- SbTe (P$\bar{3}$m1, no. 164): vdW-DF3-opt2 enthalpy of formation -0.10 eV atom⁻¹
- Ti$_{4}$GeN$_{3}$ (P6$_{3}$/mmc, no. 194), (10$\bar{1}$0)-oriented surface: r2SCAN adsorption energy of intact H$_{2}$ (r²SCAN) -0.23 eV
- Ag8CdZn15B8O32 (I-4): r2SCANh cell volume per atom 10.4 Å³ per atom
- ScHf$_{6}$N (C2/c, no. 15): PBEsol total magnetic moment per atom 0.00 μB/atom
- HgZn$_{7}$Sn$_{8}$As$_{16}$ (I$\bar{4}$, no. 82): HSEsol total magnetic moment per atom 0.00 μB/atom
- ordered Hf$_{0.75}$Zr$_{0.25}$O$_{2}$ (P$\bar{1}$, no. 2), (11$\bar{2}$)-oriented surface: r2SCAN E$_{vac}$ − E$_{CBM}$ (semilocal DFT) 2.75 eV, ionization potential (semilocal DFT) 7.18 eV
- Sc11W12MoO48 (P2/m): r2SCANh calculated density 7.10 g cm⁻³, ΔE vs. competing phases 46 meV per atom
- NaNb$_{2}$O$_{4}$ (Pbcm, no. 57), neutral V$_{\mathrm{O}}$: r2SCAN vacancy-induced Δμ$_{tot}$ -4.45 μ_B
- Dion–Jacobson layered perovskite CsBiNb2O7: r2SCAN cell volume per atom 15.6 Å³ per atom
- Mn$_{24}$Ni$_{5}$ (C2, no. 5): r2SCAN cell volume per atom 13.4 Å³ per atom
- AgBiSCl2 (Cmcm): r2SCAN electron DOS mass 0.61 m_e, hole density-of-states effective mass 1.37 m_e, ⟨m$_{h}$*⟩ (r²SCAN) 1.09 m_e, minimum CB to CB+1 separation ΔE$_{min}$ around the CBM 0.65 eV, electron effective mass in the lightest direction 0.21 m_e, heaviest principal electron mass 2.68 m_e
- Sr2MgBi2 (Cmc21): r2SCAN+rVV10 (remark: another defect is cheaper) E$_{form}$ of the lowest-energy stoichiometric antisite pair 1.60 eV
- Gd$_{3}$YO$_{6}$ (Ia$\bar{3}$, no. 206), ion: O, by: vacancy, directions: 3: r2SCAN (on a learned potential's structures, which DFT didn't relax again where its forces were small, with any size correction from that potential's own relaxations) (remark: here with no correction for the supercell's size) 3D percolation barrier for vacancy-mediated O migration 0.91 eV
- ScHf$_{5}$N$_{4}$ (C2/m, no. 12): PBEsol modulus of rigidity (G) 113 GPa, Young's modulus 285 GPa
- SrCu$_{2}$Sb$_{2}$ (P4/nmm, no. 129): r2SCAN modulus of rigidity (G) 21 GPa, Young's modulus 58 GPa
- Sc$_{5}$Sb$_{4}$Te (Immm, no. 71), (010)-oriented surface: r2SCAN+rVV10 surface energy 0.69 J/m^2
- Be$_{16}$Te$_{7}$SeS$_{8}$ (I$\bar{4}$, no. 82): r2SCANh calculated band gap with SOC 3.03 eV, calculated density 4.00 g cm⁻³, ΔE vs. competing phases 72 meV per atom
- Rb$_{4}$In$_{2}$S$_{5}$ (P$\bar{1}$, no. 2): r2SCAN+rVV10 modulus of rigidity (G) 9 GPa, Young's modulus 24 GPa
- Ti$_{4}$WIr$_{3}$ (Im$\bar{3}$m, no. 229), (211)-oriented surface: r2SCAN surface energy 2.61 J/m^2
- Cu$_{2}$SiSe$_{3}$ (Cc, no. 9): DD-r2SCANH with spin-orbit coupling calculated VBM–CBM gap 1.25 eV
- Er$_{2}$FeIr$_{3}$ (P6$_{3}$/mmc, no. 194): r2SCAN (remark: 4f moments left out) total magnetic moment per atom 0.00 μB/atom
- IrO3 (R-3c), interstitial S: r2SCAN (remark: with the framework broken) binding energy E$_{b}$ of one inserted S atom 1.95 eV
- Rh$_{2}$Cd$_{2}$B (Cmcm, no. 63): r2SCANh calculated density 10.23 g cm⁻³, ΔE vs. competing phases -22 meV per atom
- CuHg$_{2}$AlSe$_{4}$ (I$\bar{4}$, no. 82), (103)-oriented surface: r2SCAN surface energy 0.37 J/m^2
- TiSn$_{2}$O$_{4}$ (P4$_{2}$/mbc, no. 135): r2SCAN enthalpy of formation -2.20 eV atom⁻¹
- La4Sn5Si2 (Pmm2): r2SCAN cell volume per atom 28.4 Å³ per atom
- Zr2TlC (P63/mmc): r2SCAN enthalpy of formation -0.75 eV atom⁻¹
- ordered ZnSe$_{0.8}$S$_{0.2}$ (R3m, no. 160): HSE06 calculated VBM–CBM gap 2.46 eV [lab value: ZnSe0.8S0.2 (P63mc): band gap 2.84 eV (nanostructure, UV-vis absorption edge)]
- Ca$_{3}$GeSi$_{2}$O$_{9}$ (C2/c, no. 15): HSE06 calculated VBM–CBM gap 5.97 eV
- Sn$_{5}$Se$_{4}$ (P2$_{1}$/c, no. 14): r2SCAN+rVV10 calculated VBM–CBM gap 0.19 eV
- B1 barium sulphide: a search for surface states (r2SCAN+rVV10) calculated extent of unoccupied surface states into the band gap 0.00 eV, calculated band gap narrowing due to occupied surface states 0.18 eV, calculated combined extension of occupied and unoccupied surface states into the gap 0.18 eV
- CaMgBi2 (P4/nmm), (102) surface: RPBE E$_{ads}$(H) from RPBE 0.34 eV